Computed values

LiY4AlSi2 (I4/mcm) was studied in r2SCAN, where its cell volume per atom equals 24.3 Å³ per atom.
Within r2SCAN, Rh2Ag3Zn3 (Pmma) is found to have a cell volume per atom of 14.9 Å³ per atom.
Within r²SCAN-L, Pd8CuAg5Hg2 (C2/m) is found to have a cell volume per atom of 16.5 Å³ per atom.
La16RuBi11Te4 (I4/mmm) was studied in r²SCAN+rVV10, where its cell volume per atom equals 35.1 Å³ per atom.
Within r2SCAN, BaCoGa6 (P4/mmm) is found to have a cell volume per atom of 19.4 Å³ per atom.
La3SiTe2 (I4/mmm) was studied in r²SCAN+rVV10, where its cell volume per atom equals 32.8 Å³ per atom.
Within r²SCAN+rVV10, C15 LaRu2 (Fd-3m) is found to have a cell volume per atom of 18.7 Å³ per atom. Experiment gives LaRu2 (Fd-3m) a volume of 19.49 Å³/atom (diffraction).
Tb6NiBr10 (P-1) was studied in r²SCAN+rVV10, where its cell volume per atom equals 30.5 Å³ per atom.
Within r2SCAN, GdV3O6 (C2/m) is found to have a cell volume per atom of 12.0 Å³ per atom.
Within HSE06, CsYO2 (P63/mmc) is found to have a cell volume per atom of 18.4 Å³ per atom.
Mg2Zn2PBr5 (P21/m) was studied in r2SCAN, where its cell volume per atom equals 25.1 Å³ per atom.
Within r²SCAN+rVV10, RbPrF4 (Pnma) is found to have a cell volume per atom of 16.1 Å³ per atom.
ZnNb5S12 (P2/c) was studied in optB88-vdW, where its cell volume per atom equals 19.9 Å³ per atom.
Zr2AgH3 (P-3m1) was studied in r2SCAN, where its cell volume per atom equals 12.1 Å³ per atom.
LiCuO2 (Cmcm) was studied in r²SCAN+U, where its cell volume per atom equals 9.4 Å³ per atom.
Mg3AsN (I4/mcm) was studied in r2SCAN, where its cell volume per atom equals 14.8 Å³ per atom.
Within r2SCAN, Ni3CoO6 (P-1) is found to have a cell volume per atom of 8.8 Å³ per atom.
Y4Pt2N (Pbam) was studied in r2SCAN, where its cell volume per atom equals 22.6 Å³ per atom.
Within HSE06, YAu3Sc2O6 (P63/mcm) is found to have a cell volume per atom of 14.7 Å³ per atom.
Na2Sr3(O2)4 (C2/c) was studied in HSE06, where its cell volume per atom equals 14.4 Å³ per atom.
Nb22Se5S6 (C2/m) was studied in r²SCAN+rVV10, where its cell volume per atom equals 17.8 Å³ per atom.
Within r2SCAN, Ir19Al17Si25 (I-4m2) is found to have a cell volume per atom of 15.1 Å³ per atom.
Within r2SCAN, Pt3CuAg2 (P-3m1) is found to have a cell volume per atom of 15.2 Å³ per atom.
Within r2SCAN, Pd2PtSb3 (P6322) is found to have a cell volume per atom of 20.7 Å³ per atom.
CsCu2ZnGe (P4/nmm) was studied in r²SCAN+rVV10, where its cell volume per atom equals 20.9 Å³ per atom.
Sr10As2Se7 (P-1) was studied in r2SCAN, where its cell volume per atom equals 31.9 Å³ per atom.
silicon sesquioxide (R-3c) was studied in r2SCAN, where its cell volume per atom equals 15.3 Å³ per atom.
Within HSE06, RuAs (Pnma) is found to have a cell volume per atom of 14.9 Å³ per atom.
Ti2TaSn2C2 (R-3m) was studied in r2SCAN, where its cell volume per atom equals 15.1 Å³ per atom.
Within r²SCAN+rVV10, Zn3Se2S (Cmc21) is found to have a cell volume per atom of 21.4 Å³ per atom.
Within r²SCAN+rVV10, K3BiO (P21/m) is found to have a cell volume per atom of 31.4 Å³ per atom.
K2V(PO4)2 (P-3) was studied in r²SCAN+U, where its cell volume per atom equals 14.6 Å³ per atom. As measured, K2V(PO4)2 (P4bm) has a volume of 14.28 Å³/atom (diffraction).